Task: estimate the EAM (force field) result for Nb (space group Fddd) (ε_biax = +1.5% in the (010) plane, all other strains zero).
Answer: lowest optical phonon at the zone centre (negative if imaginary) 99.04 cm⁻¹

Task: estimate the GGA-PBEsol result for Sr6STeSe4 (space group C2/m) (on the lattice of Ba6STeSe4).
Answer: lowest optical phonon at the zone centre (negative if imaginary) 53.17 cm⁻¹, mean electronic relative permittivity 5.152 and long-wavelength refractive index (mean over directions) 2.270

Q: What does SevenNet-0 (machine-learned potential) give for Cs2Ti2O5 (space group C2/m)?
A: The lowest optical phonon at the zone centre (negative if imaginary) is 39.77 cm⁻¹.

Task: estimate the HISS result for Cs2GeCl5Br (space group I4mm).
Answer: lowest optical phonon at the zone centre (negative if imaginary) 42.91 cm⁻¹

Q: What does r²SCAN give for YAP (YAlO3)?
A: The lowest optical phonon at the zone centre (negative if imaginary) is 130.3 cm⁻¹, the mean electronic relative permittivity is 3.845 and the long-wavelength refractive index (mean over directions) is 1.961.
Experiment gives it an electronic permittivity of 3.625 (orthorhombic distorted perovskite (Pbnm), single crystal, along b, 300 K, spectroscopic ellipsometry) and a refractive index of 1.95 (single crystal, at 370 nm, Ce-activated).

Task: estimate the HISS result for KAgC2 (space group P4/mmm) (-2.25% biaxial strain in the (110) plane, other dimensions held).
Answer: lowest optical phonon at the zone centre (negative if imaginary) 69.61 cm⁻¹

Task: estimate the HISS result for BaSnN2 (space group P4/nmm).
Answer: lowest optical phonon at the zone centre (negative if imaginary) 85.39 cm⁻¹

Task: estimate the r²SCAN+D4 result for Cs2SeI4 (space group I4/mmm) ((001) in-plane biaxial strain of +1.5%).
Answer: lowest optical phonon at the zone centre (negative if imaginary) 14.92 cm⁻¹, mean electronic relative permittivity 3.590 and long-wavelength refractive index (mean over directions) 1.895

Task: estimate the r²SCAN result for CuGa3As2Te2 (space group P-4m2) ((110) in-plane biaxial strain of +0.5%).
Answer: lowest optical phonon at the zone centre (negative if imaginary) 50.34 cm⁻¹

Task: estimate the r²SCAN result for AuAg4Sn (space group C2/m).
Answer: lowest optical phonon at the zone centre (negative if imaginary) 51.58 cm⁻¹

Q: What does HSE give for RhCu2In (space group P4/mmm) (+1.2% uniaxial strain along [001])?
A: The lowest optical phonon at the zone centre (negative if imaginary) is 121.4 cm⁻¹.

Task: estimate the r²SCAN result for TaTiMn (space group Imma).
Answer: lowest optical phonon at the zone centre (negative if imaginary) 113.0 cm⁻¹

Q: What does HSE give for ordered Ta0.5Nb0.5Bi (space group Pmm2)?
A: The lowest optical phonon at the zone centre (negative if imaginary) is 41.57 cm⁻¹.

Task: estimate the r²SCAN result for Pt4AgTiCu4 (space group Pmmm).
Answer: lowest optical phonon at the zone centre (negative if imaginary) 43.49 cm⁻¹

Q: What does SevenNet-0 (machine-learned potential) give for Cd2ZnTe3 (space group P3m1)?
A: The lowest optical phonon at the zone centre (negative if imaginary) is 27.52 cm⁻¹.

Task: estimate the r²SCAN+D4 result for Cs2Cd2F4BrCl (space group I4mm) (on the lattice of Rb2Cd2F4BrCl).
Answer: lowest optical phonon at the zone centre (negative if imaginary) 42.43 cm⁻¹, mean electronic relative permittivity 2.649, long-wavelength refractive index (mean over directions) 1.628 and birefringence (extraordinary less ordinary index) 0.027